Computed values

* Cs2PoF6 (space group Cmcm): HSE06 calculated min. direct gap 6.40 eV, calculated density 5.35 g/cc, signed distance to the hull of all other phases (positive above) 21 meV atom⁻¹
* CsCl-type RhIn: PBE calculated density 10.66 g/cc, signed distance to the hull of all other phases (positive above) -120 meV atom⁻¹, atomization energy per atom 4.41 eV atom⁻¹, total density of states (TDOS) at EF 0.73 per eV per atom
* Ir2Be3 (space group P-3m1): r²SCAN calculated Eg 0.00 eV
* lithium gallium hydride LiGaH4 (space group Cmcm): r²SCAN calculated density 1.99 g/cc, signed distance to the hull of all other phases (positive above) 15 meV atom⁻¹, atomization energy per atom 2.44 eV atom⁻¹
* zirconium silicide Zr3Si2 (space group P4/mbm): r²SCAN calculated Eg 0.00 eV
* calcium platinum iodide Ca3PtI4 (space group P-3m1): rev-vdW-DF2 (remark: the crystal is unstable) reaction energy for release of solid iodine 1.38 eV per I atom
* LiSbS2 (space group C2/c): r²SCAN formation energy from the elements -0.77 eV atom⁻¹
* lanthanum platinum antimonide LaPtSb (space group P6_3/mmc): r²SCAN V/N 25.5 Å3/atom
* palladium oxide PdO2 (space group Pbcn): PBE calculated density 7.10 g/cc, signed distance to the hull of all other phases (positive above) 52 meV atom⁻¹, atomization energy per atom 3.63 eV atom⁻¹ [experimental value: PdO2 (rutile, P42/mnm): density = 7.44 g/cm³ (powder, pycnometric)]
* lanthanum cobalt carbide LaCoC (space group P4_2/mmc): PBE calculated density 6.69 g/cc, signed distance to the hull of all other phases (positive above) 49 meV atom⁻¹, atomization energy per atom 5.88 eV atom⁻¹, total density of states (TDOS) at EF 0.48 per eV per atom
* radium lanthanum bismuth oxide Ra2LaBiO6 (space group C2/m): r2SCANh calculated Eg 3.56 eV
* magnesium beryllium phosphide Mg2BeP2 (space group P2_1/c): HSEsol total magnetic moment per atom 0.00 μB/atom
* gadolinium bismuth sulfide GdBiS3 (space group R3c): r2SCAN+rVV10 calculated density 5.78 g/cc, signed distance to the hull of all other phases (positive above) 60 meV atom⁻¹, atomization energy per atom 4.58 eV atom⁻¹
* Pr-Pt-Bi compound Pr3Pt3Bi4 (space group I-43d): r²SCAN formation energy from the elements -0.96 eV atom⁻¹
* LiRhSiO4 (space group Imma), start: r²SCAN: GW (G₀W₀@r2SCAN) calculated Eg 3.84 eV
* Li2SiO3 (space group Cmc2_1): r2SCAN+D4 formation energy from the elements -2.77 eV atom⁻¹ [experimental value: formation enthalpy = -1653 kJ/mol (orthorhombic)]
* zinc titanium nitride ZnTiN2 (space group P6_3mc): r²SCAN V/N 10.6 Å3/atom
* yttrium platinum silicide YPt2Si2 (space group I4/mmm), no spin: r²SCAN modulus of rigidity 38 GPa, modulus of elasticity 107 GPa
* (NO2)OsF6 (space group Cmmm): r2SCAN+rVV10 maximum atomic magnetic moment μ_max 1.40 μB, magnetisation μ0M 0.00 T, ferromagnetic stabilization energy relative to the lowest competing magnetic order -3 meV per magnetic atom
* nickel palladium selenide Ni2PdSe2 (space group I4/mmm): PBEsol+DMFT at 600 K with a fixed double counting minimum of the magnetic-ion character at the VBM and at the CBM (DMFT, 0 if gapless or if the gap is set by a wide band) 0.0 %
* tin bromide SnBr2 (space group C2/m): r2SCAN+rVV10 calculated Eg 2.04 eV [experimental value: SnBr2 (Pnma): band gap = 3.5 eV (single crystal, 300 K, optical absorption)]
* MgBeSi2N4 (space group I-4): PBE calculated density 3.13 g/cc, atomization energy per atom 5.52 eV atom⁻¹
* LiScSiO4 (space group Pnma): r²SCAN V/N 10.7 Å3/atom [experimental value: volume = 10.70 Å³/atom (diffraction)]
* pyrite-type MnTe2: r²SCAN calculated density 6.13 g/cc, signed distance to the hull of all other phases (positive above) -14 meV atom⁻¹, atomization energy per atom 2.99 eV atom⁻¹ [experimental value: density = 6.15 g/cm³ (from lattice constant)]